DFT results

NaCl-type SeSn
functional: LDA+SOC
volume per atom: 25.7 Å^3/atom
experimental value: volume = 27.27 Å³/atom (diffraction)

As5Nb6P (#5)
functional: DFT-PBEsol
bulk elastic modulus: 182 GPa

K3CoNiO4 (Cmcm)
functional: PBE+U
magnetization M: 0.22 μB per atom

NbSiW (#189)
functional: DFT-r2SCAN
remark: doubtful
density of states N(E) averaged over approximately E_F ± 0.2 eV: 0.321 states/eV per atom